r2SCAN meta-GGA predicts that BaAl2 (P6/mmm, no. 191) has a cell volume per atom of 32 Å³ per atom. r2SCAN meta-GGA gives AgCd (Pm-3m, no. 221) a cell volume per atom of 19 Å³ per atom. As measured, it has a volume of 18.46 Å³/atom (diffraction). r2SCAN+rVV10 predicts that Rb3PaU3Te8 (R-3m, no. 166) has a cell volume per atom of 41 Å³ per atom. r2SCAN+U gives In2Cr2F7 (Cmmm, no. 65) a cell volume per atom of 14 Å³ per atom. r2SCAN+rVV10 gives NaZn2GaCl6 (C2/c) a cell volume per atom of 26 Å³ per atom. r2SCAN+rVV10 predicts that CsNpS2 (P6_3/mmc, no. 194) has a cell volume per atom of 30 Å³ per atom. r2SCAN meta-GGA gives La2NiPd (P21/m) a cell volume per atom of 24 Å³ per atom. r2SCAN meta-GGA predicts that Nb4InC3 (P6_3/mmc, no. 194) has a cell volume per atom of 14 Å³ per atom. r2SCAN meta-GGA gives Rb2TlCu2F7 (I4/mmm, no. 139) a cell volume per atom of 15 Å³ per atom. r2SCAN+rVV10 predicts that Cs3NaNp2S6 (C2/m, no. 12) has a cell volume per atom of 29 Å³ per atom. r2SCAN meta-GGA predicts that K2Sn2Si2O7 (P-3m1, no. 164) has a cell volume per atom of 16 Å³ per atom. r2SCAN+rVV10 gives Cs3CdIn3Br8 (R-3m, no. 166) a cell volume per atom of 42 Å³ per atom. r2SCAN+rVV10 gives Rb4GeSiTe6 (P1, no. 1) a cell volume per atom of 40 Å³ per atom. r2SCAN meta-GGA gives KHgBC3N3Cl (P2_1/c, no. 14) a cell volume per atom of 20 Å³ per atom. r2SCAN meta-GGA predicts that MgInSi (P2_1/m, no. 11) has a cell volume per atom of 22 Å³ per atom. r2SCAN meta-GGA predicts that YFeSi3 (Cmmm, no. 65) has a cell volume per atom of 17 Å³ per atom. r2SCAN meta-GGA gives CoNi2Pt6 (P-1, no. 2) a cell volume per atom of 14 Å³ per atom. r2SCAN meta-GGA gives ZrRuIrZn (Pmmm, no. 47) a cell volume per atom of 15 Å³ per atom. r2SCAN meta-GGA gives Ti3Cu2Ga4 (C2/m, no. 12) a cell volume per atom of 15 Å³ per atom. r2SCAN+rVV10 predicts that C12H14N2O5 (P-1, no. 2) has a cell volume per atom of 9 Å³ per atom. r2SCAN+U predicts that Sr3Mn2ZrO9 (P-3m1) has a cell volume per atom of 12 Å³ per atom. r2SCAN meta-GGA gives TaSbO4 (Cmc2_1, no. 36) a cell volume per atom of 14 Å³ per atom. When TaSbO4 (Pnna) is measured, the volume is 13.37 Å³/atom (diffraction). r2SCAN meta-GGA gives LaMgGa2 (Pnma) a cell volume per atom of 24 Å³ per atom. r2SCAN+rVV10 predicts that CaHfSb2 (R-3m, no. 166) has a cell volume per atom of 28 Å³ per atom.